1. CaAu2O4 (I41/a): r2SCAN+U formation energy -1.3 eV per atom
2. SrCeO3 (Pnma): r2SCAN+rVV10 formation energy -3.5 eV per atom; vs observed: formation enthalpy -1687 kJ/mol (298.15 K, solution calorimetry in HCl + KI)
3. Bi₃Se₄Br (#12): r2SCAN+rVV10 lattice thermal conductivity in its best direction at 300 K by the Boltzmann equation in r2SCAN 1.41 W/(m K)
4. CaHgO₂ (#166), temperature: 300: HSE06 lattice thermal conductivity along c at 300 K by the Boltzmann equation in HSE06 18.42 W/(m K)
5. TiV2O7 (Pa-3): r²SCAN calculated band gap 2.4 eV
6. KCdAuSe2 (Cmme): the Bethe-Salpeter equation (on r2SCAN's bands) binding energy of the lowest singlet exciton by the Bethe-Salpeter equation 0.183 eV, height of the lowest singlet exciton above the lowest triplet 25.0 meV, separation of the lowest singlet from the first that isn't dark 139 meV, height of the first bright exciton above the lowest singlet 139 meV
7. L12 Fe₃Ge: r2SCAN+rVV10 magnetic moment 1.9 μB per atom; vs observed: net moment 1.65 μB/atom (by magnetisation measurements)
8. Zr₃In (#221): r²SCAN root-mean-square Fermi velocity 4.28 10⁵ m/s, plasma frequency along a 3.81 eV, plasma frequency along b 3.81 eV, plasma frequency along c 3.81 eV
9. NbSe₂ (#186): Meep, on r2SCAN wire grid's extinction ratio at 365 nm 19.3 dB, wire grid's transmittance at 365 nm 71 %
10. Nb2Rh (P42/mnm): r²SCAN volume 17 Å³ per atom
11. RbSc₃Se₄ (#194): r²SCAN density 4.69 g/cm³, energy above competing phases 18 meV/atom, cohesive energy 4.69 eV/atom, states at Fermi level 0.47 per eV per atom
12. In₁₀SnS₁₄ (#6): r²SCAN electronic permittivity 7.69, lowest optical vibration 15 cm⁻¹, highest vibration at Γ, with the longitudinal shift 333 cm⁻¹, largest principal refractive index 2.79, mean Born charge of In 3.26 e
13. Tm6Pd2Al (Immm): r²SCAN mean ε2 of the transitions between bands from 800 to 2500 nm 41.7, mean absorption of a small sphere in water from 700 to 1350 nm 5.1 μm² per μm³, mean absorption of a small sphere in water from 400 to 700 nm 20.2 μm² per μm³
14. TiWB (Cmcm), (111) surface: r²SCAN surface energy 3.1 J/m²
15. ZnAlON (#29): HSE06+D3 formation energy -1.6 eV per atom
16. Li2PdAl (F-43m): r²SCAN spin polarisation of the current, negative for the minority spin 0.00 %, lowest plasma frequency of any direction 7.64 eV, highest plasma frequency of any direction 7.64 eV, resistivity times mean free path 8.2 10⁻¹⁶ Ω m², resistivity times mean free path, along the best axis 8.2 10⁻¹⁶ Ω m², resistivity times mean free path, along the worst axis 8.2 10⁻¹⁶ Ω m²